Computed values

* W5Ge3 (P63/mcm), +0.5% biaxial strain in the (10-10) plane: DFT (r2SCAN) electronic density of states near the Fermi level (within about 0.4 eV) 0.658 states/eV per atom
* stishovite (SiO2): rigid-ion Morse (force field) atomic volume 8.4 Å³/atom; vs experimental value: volume 7.79 Å³/atom (diffraction)
* Co1 Cu3 (Pmm2): vdW-DF computed bandgap 0.00 eV
* Co1 Ge2 Pd1 (P21): DFT (r2SCAN) (remark: doubtful: it includes the strain energy of another functional's geometry) enthalpy of formation -0.08 eV/atom
* Co3 Ru1 Si8 (R-3m), under biaxial strain of +2.4% in the (0001) plane: GFN1-xTB (tight binding) energy relative to the unstrained structure 10.36 meV atom⁻¹, avg. in-plane stress (+ = tension) 4.351 GPa
* C1 N1 Zr2 (R-3m), under biaxial strain of +1% in the (0001) plane: DFT (PBEsol) electronic density of states near the Fermi level (within about 0.2 eV) 0.255 states/eV per atom, average Fermi velocity 8.083 10⁵ m/s, energy relative to the unstrained structure 3.826 meV atom⁻¹, avg. in-plane stress (+ = tension) 5.000 GPa
* Ge1 Hf5 N8 (I-4): PET-MAD-S 1.6 (machine-learned potential) frequency of the lowest Γ-point optical mode (negative values denote imaginary frequencies) -58.54 cm⁻¹
* Ga1 In2 P3 (Cm): MACE-MPA-0 (machine-learned potential) G_VRH 32.53 GPa, Young's modulus (Voigt–Reuss–Hill average) 84.67 GPa, Voigt-Reuss-Hill Poisson ratio ν_VRH 0.301, empirical Vickers hardness estimate 4.912 GPa, vL (polycrystal) 5.106 km s⁻¹, speed of sound (shear waves, polycrystal) 2.723 km s⁻¹
* B2 CoFe (Pm-3m): SevenNet-l3i5 (machine-learned potential) atomic volume 11.5 Å³/atom; vs experimental value: volume 11.66 Å³/atom (diffraction)
* Si4 W1 Zr1 (C2/m): PET-MAD-S 1.6 (machine-learned potential) G_VRH 97.10 GPa, Young's modulus (Voigt–Reuss–Hill average) 237.3 GPa
* Ge1 O2 Sn1 (P4/nmm), under biaxial strain of +1.5% in the (001) plane: DFT-LDA computed bandgap 1.03 eV
* GeSb2SeTe3, sheet: rev-vdW-DF2 average in-plane Young's modulus Y2D 75.28 N/m
* tetragonal BaTiO3 (P4mm), -2% uniaxial strain along [100]: DFT (r2SCAN) frequency of the lowest Γ-point optical mode (negative values denote imaginary frequencies) -144.7 cm⁻¹
* N4 Ti3 Zr1 (Cmmm): DFT (r2SCAN) maximum distance from Zr to its first-shell neighbors 2.238 Å
* C6 Nb3 Ta2 V1 (C2/m), under biaxial strain of +2.25% in the (100) plane: DFT (r2SCAN) maximum distance from V to its first-shell neighbors 2.236 Å, strain perpendicular to the (100) plane -0.853 %
* Cd2 Ni1 Se4 Zn1 (Pm): DFT (PBE) atomic volume 25.6 Å³/atom
* ScGa5Al2O12 (R3): MACE-MPA-0 (machine-learned potential) elastic constant C44 81.84 GPa, Voigt-Reuss-Hill Poisson ratio ν_VRH 0.301, vL (polycrystal) 7.765 km s⁻¹, speed of sound (shear waves, polycrystal) 4.140 km s⁻¹, ΘD (elastic) 641.5 K
* cubic HfO2 (Fm-3m): PBE0@PBE computed bandgap 6.39 eV; vs experimental value: HfO2 (phase not stated): band gap 5.5 eV (bulk)
* Al1 Sb1 (F-43m): PBE+SOC (remark: without LO-TO splitting) top zone-centre optical mode 304 cm⁻¹; vs experimental value: highest zone-centre phonon 319 cm⁻¹ (infrared reststrahlen reflectivity)
* Al1 Sn3 (P4/mmm): PET-OMAD-S (machine-learned potential) frequency of the lowest Γ-point optical mode (negative values denote imaginary frequencies) 44.71 cm⁻¹
* C3 Ge3 Nb1 Si5 (P3m1): PET-OMAD-S (machine-learned potential) atomic volume 15.5 Å³/atom
* C1 N3 Ta2 W2 (Imm2), -1.2% [100] uniaxial strain: DFT (r2SCAN) lattice parameter along the a axis 2.897 Å, unit cell dimension b 11.46 Å, c 5.072 Å, crystal density 15.45 g/cm³, mean nearest-neighbour (NN) spacing 2.196 Å, shortest bond length from C to its first coordination sphere 2.184 Å
* HfZrN2 (P-6m2): revTPSS (remark: doubtful) average Fermi velocity 4.764 10⁵ m/s
* In2 Lu1 O6 Y1 (P3m1), at 9 GPa: DFT (r2SCAN) (remark: doubtful) hole eff. mass (directional harmonic avg.) 0.988 m_0